First-principles data

[SCAN+rVV10] GaLiS2 [I-42d]: directionally averaged hole effective mass (harmonic mean) = 0.611 m₀
[r²SCAN] (110) Co4Fe surface [I4/m], 4.4 Å thick: surface energy per unit area = 2.84 J/m^2
[SevenNet-l3i5+D3(BJ) (machine-learned potential)] ordered In0.5Ga0.5Se [Imm2], 2D sheet, 1 layer thick: formation energy from the elements = -0.45 eV per atom
[OFR2] Nb2WMo [P4/mmm]: DOS near E_F (about ±0.4 eV) = 0.687 states/eV per atom
[GGA-PBEsol] (110) In2CaSr2As4 surface [C2/m], 8.1 Å thick: mean nearest-neighbour (NN) spacing = 2.726 Å, slab thickness between the outermost nuclei = 7.513 Å, min. internuclear distance = 2.484 Å
[HISS] (10-11) alpha-Ti surface, 15.4 Å thick: DOS near E_F (about ±0.2 eV) = 0.568 states/eV per atom
[PBEsol+DMFT] Ir2Ni [I4/mmm]: largest paramagnetic-state d-shell local moment at long times = 0.113 Bohr magnetons, maximum equal-time d-shell moment = 1.060 Bohr magnetons, m*/m_band = 1.172
[LDA] PdNi2S4 [I41/amd]: DOS near E_F (about ±0.4 eV) = 0.578 states/eV per atom
[GGA-PBEsol] Hf4ZnGaN2 [P-6m2], neutral Zn vacancy, 32-atom cell, from the pure elements: formation energy E_f = 2.43 eV
[r²SCAN+rVV10] Pb4AtI7 [Cm]: D_calc = 6.245 g/cc, mean nearest-neighbour (NN) spacing = 3.242 Å, length of lattice vector a = 29.47 Å, unit-cell edge length b = 4.567 Å, lattice parameter c = 7.904 Å, angle β between the conventional lattice vectors a and c = 105.5 degrees
[r²SCAN] InAg3Mg2 [P-3m1]: length of lattice vector a = 4.715 Å, lattice parameter c = 5.761 Å, D_calc = 7.293 g/cc, mean nearest-neighbour (NN) spacing = 2.852 Å, min. internuclear distance = 2.838 Å
[PET-OMat-S (machine-learned potential)] CuPdLa2 [Amm2]: Voigt–Reuss–Hill shear modulus = 10.99 GPa, Hill-averaged Young's modulus = 30.90 GPa, polycrystalline Poisson's ratio ν (Hill average) = 0.406, longitudinal sound velocity v_l (polycrystalline) = 3.094 km s⁻¹, transverse acoustic velocity v_T in polycrystalline form = 1.232 km s⁻¹, θ_D from the mean sound velocity = 140.8 K
[LDA] ordered In0.75Ga0.25As [P3m1], substitutional germanium impurity at the gallium site, 1 of 4 replaced (remark: doubtful: the moment doesn't fit the electron count, so bands are partly filled on this k-mesh): total spin moment per cell = 0.621 Bohr magnetons, max. atomic spin moment m_s = 0.135 Bohr magnetons
[r²SCAN] Hf5Nb3In4 [Cm]: bulk modulus K = 124 GPa
[LDA+U] FeSeO3F [P2_1/c] (remark: not the ground state): max. atomic spin moment m_s = 4.187 Bohr magnetons
[AM05] Ba2AuCu [Amm2], (010) surface, 6.8 Å film: workfunction = 1.69 eV
[GGA-PBEsol] NiSiO3 [C2/c], neutral oxygen vacancy (site 1 of 3), 40-atom cell, chemical potentials of the pure elements: formation energy E_f = 4.09 eV
[HSE] (100) Cu2Ge3O8 surface [C2/m], 4.8 Å thick (remark: not the ground state): theoretical E_gap = 2.75 eV
[LAK] O1-NiO2 [P-3m1], Cu substituting for Ni, 1 in 9: total spin moment per cell = 1 Bohr magnetons, max. atomic spin moment m_s = 0.552 Bohr magnetons
[LDA] CuHfSi2, (100) slab, ca. 7 Å thick, outermost copper exchanged for nickel: workfunction = 4.33 eV
[vdW-DF2] Sr2SnO4 [P42/ncm]: theoretical largest energy gap near the Fermi level = 2.960 eV, theoretical HOMO-LUMO gap = 2.960 eV; vs experimental value: Sr2SnO4 (Cmce): optical gap 4.6 eV (roughly, at an unstated temperature, by optical absorption)
[PBEsol+D3] PbSnLi4I8 [P-1] (remark: doubtful: it includes the strain energy of another functional's geometry): alloy formation enthalpy from the C2/m parent compounds Li2SnI4 and Li2PbI4 = 0.053 meV atom⁻¹
[LDA] GeTe [P2_12_12_1], 2D sheet, 1 layer thick: theoretical E_gap = 1.03 eV; vs experimental value: bulk GeTe (amorphous): optical gap 0.5 eV (300 K, photon energy where absorption coefficient is 100 cm-1, optical absorption)
[r²SCAN] Co3Ir3WTa [Amm2]: DOS near E_F (about ±0.4 eV) = 0.523 states/eV per atom, spin polarization near E_F = -22.91 %, max. atomic spin moment m_s = 1.306 Bohr magnetons